With r²SCAN+rVV10, we obtain for monoclinic VTcCl₆ [C2, monoclinic] an exfoliation energy per unit area of 14.0 meV/Å^2. Calculations on cubic antiperovskite Sr₃BiN with r²SCAN yield a calculated lowest direct bandgap of 0.60 eV. Experiment gives it an optical gap of 0.89 eV (at an unstated temperature, by diffuse reflectance, on a powder). With r²SCAN+rVV10, we obtain for trigonal Cr₃SeI₇ [P3m1, trigonal] an average volume per atom of 31.3 Å³ per atom. With r²SCAN, we obtain for tetragonal ZrGeSi [I4₁/amd, tetragonal] a net magnetization of 0.00 Bohr magnetons per atom. Calculations on Li7Rh2Ga [Imma] with PBE yield a density ρ of 3.70 g/cc, a formation energy with respect to competing phases of 19 meV/atom, a cohesion energy of 2.74 eV/atom and an electronic DOS g(EF) of 0.41 per eV per atom. Calculations on LiBaPO4 [P63] with HSE06 yield a net magnetization of 0.00 Bohr magnetons per atom. Calculations on monoclinic KCaO₃(O₂)₂ [C2, monoclinic] with r²SCAN yield a density ρ of 2.33 g/cc, a formation energy with respect to competing phases of 73 meV/atom and a cohesion energy of 3.51 eV/atom. Calculations on Rb5AuSn4 [Cc] with r²SCAN yield an enthalpy of formation of -0.32 eV/atom. Calculations on WN2Cl4 [I4/m] with r²SCAN+U+rVV10 yield an average volume per atom of 22.4 Å³ per atom. With r²SCAN, we obtain for tetragonal KAgS [P4/nmm, tetragonal] a density ρ of 4.20 g/cc, a formation energy with respect to competing phases of 41 meV/atom and a cohesion energy of 2.99 eV/atom. With r²SCAN+D4, we obtain for monoclinic CuTeSeCl [P2₁/c, monoclinic] a density ρ of 4.95 g/cc and a formation energy with respect to competing phases of 12 meV/atom. With an optimally tuned hybrid (PBE-based, with a spin-orbit correction), we obtain for orthorhombic Lu₃TaO₇ [C222₁, orthorhombic] a calculated lowest direct band gap minus fundamental band gap from the optimally tuned hybrid of 0.14 eV. With G0W0 with the Wannier-Mott model (from r²SCAN), we obtain for hexagonal LiSrP [P6₃/mmc, hexagonal] (remark: with the Wannier-Mott model standing in for that equation) a calculated optical energy gap from BSE on top of G0W0 of 2.49 eV. With rev-vdW-DF2, we obtain for monoclinic SnO [P2₁/c, monoclinic] an enthalpy of formation of -1.39 eV/atom. In experiments on SnO (P4/nmm), the formation enthalpy is -66.8 kcal/mol (from crystalline Sn). Calculations on orthorhombic Rb₃Ag₂O₄ [Cmcm, orthorhombic] with r²SCAN yield an energy cost of O₂ loss of 1.23 eV per molecule and a first-stage gravimetric O₂ release capacity of 3.0 %. Calculations on rhombohedral Bi₄S₃ [R3m, rhombohedral] with HSE06 yield a calculated lowest direct bandgap of 1.64 eV. Calculations on orthorhombic LiAlS₂ [Pmc2₁, orthorhombic] with r²SCAN yield an average volume per atom of 19.7 Å³ per atom. With r²SCAN, we obtain for tetragonal Hf₄MoAs₃ [I4/mcm, tetragonal] a density ρ of 12.19 g/cc, a formation energy with respect to competing phases of 231 meV/atom, a cohesion energy of 5.66 eV/atom and an electronic DOS g(EF) of 0.67 per eV per atom. With r²SCAN, we obtain for tetragonal Ba₂CuIrO₆ [I4/m, tetragonal] a highest magnetic moment on any atom of 1.09 μ_B, a spontaneous magnetization of 0.00 T and an energy of the lowest non-ferromagnetic order relative to the ferromagnetic state of -17 meV per magnetic atom. Calculations on rhombohedral CsOsO₃F₃ [R3, rhombohedral] with r²SCAN+rVV10, harmonic yield a r2SCAN frequency of the lowest optical mode at Γ (negative values denote imaginary frequencies) of 75 cm^-1, an ω_max(Γ) (r2SCAN, no LO-TO splitting) of 989 cm^-1, a r2SCAN frequency of the softest cell-doubling mode (imaginary shown as negative) of 16 cm^-1, a r2SCAN most negative phonon frequency (0 if no imaginary modes) of 0 cm^-1, a centre of gravity of the r²SCAN vibrational density of states of 330 cm^-1 and a ratio of upper to lower edge energy of the lowest-energy phonon gap with the r2SCAN meta-GGA (taken as 1 if gapless) of 1.74. Calculations on hexagonal Zr₃Co₃Ga₃H₂ [P6̄2m, hexagonal] with r²SCAN yield a density ρ of 7.68 g/cc, a formation energy with respect to competing phases of -2 meV/atom, a cohesion energy of 4.56 eV/atom and an electronic DOS g(EF) of 0.38 per eV per atom. With r²SCAN, we obtain for monoclinic LiGaH₄ [C2/c, monoclinic] a density ρ of 2.06 g/cc and a cohesion energy of 2.41 eV/atom. With PBEsol, we obtain for tetragonal LiCu₃ [P4/mmm, tetragonal] an enthalpy of formation of 0.01 eV/atom. With r²SCAN, we obtain for tetragonal Na₅Co₂S₅ [I4mm, tetragonal] an average volume per atom of 20.7 Å³ per atom. Experiment gives it a volume of 21.71 Å³/atom (diffraction).